First-principles data

Q: What does r2SCAN give for zircon-type hafnium silicate?
A: The static dielectric constant κ is 11.6.
Experiment gives it a static permittivity of 9.71 (powder, LCR meter at 1 MHz).

Q: What does r2SCAN give for La3InO6 (R-3)?
A: The static dielectric constant κ is 15.6.

Q: What does r2SCAN give for YAP (yttrium orthoaluminate)?
A: The static dielectric constant κ is 16.7.
As measured, YAlO3 (Pnma) has a static permittivity of 16 (orthorhombic, at 1 MHz).

Q: What does r2SCAN give for α-Al2O3 (R-3c)?
A: The static dielectric constant κ is 9.9.
Measurements on it find a static permittivity of 9 (corundum, 298 K, at 60 Hz).

Task: estimate the r2SCAN result for LaTaO4 (P21).
Answer: static dielectric constant κ 49.5
Measurements on LaTaO4 (monoclinic P21/c) find a static permittivity of 21.2 (ceramic, 300 K, infrared reflectivity fit).

Q: What does r2SCAN give for kyanite (Al2SiO5)?
A: The static dielectric constant κ is 8.1.
Measurements on Al2SiO5 (P-1) find a static permittivity of 7.18 (kyanite, natural mineral).

Q: What does r²SCAN+rVV10, with PBEsol+U's ε∞ give for Bi3Mn2SbSeS7 (Cm)?
A: The static dielectric constant κ is 53.9.

Task: estimate the r2SCAN result for Pb3SnO5 (Pmc21).
Answer: static dielectric constant κ 23.9

Task: estimate the r2SCAN result for ZnMo2O7 (P21).
Answer: static dielectric constant κ 7.1

Q: What does HSE06 give for orthorhombic perovskite yttrium scandate?
A: The static dielectric constant κ is 26.3.
In the lab, YScO3 (amorphous) shows a static permittivity of 17 (film).

Task: estimate the r²SCAN, with HSE06's ε∞ result for Nd3GdAl4O12 (Pm).
Answer: static dielectric constant κ 21.2

Q: What does HSE06 give for ThGeO4 (I41/a)?
A: The static dielectric constant κ is 17.9.

Q: What does r²SCANh give for Ca4ZnO5 (I4)?
A: The static dielectric constant κ is 20.4.

Q: What does r2SCAN give for NdHfGeTaO8 (C2)?
A: The static dielectric constant κ is 17.8.

Task: estimate the HSE06 result for Lu2Sc2GaAl3O12 (P-1).
Answer: static dielectric constant κ 19.1

Task: estimate the r2SCAN result for Ba3ZnO4 (R-3c).
Answer: static dielectric constant κ 23.0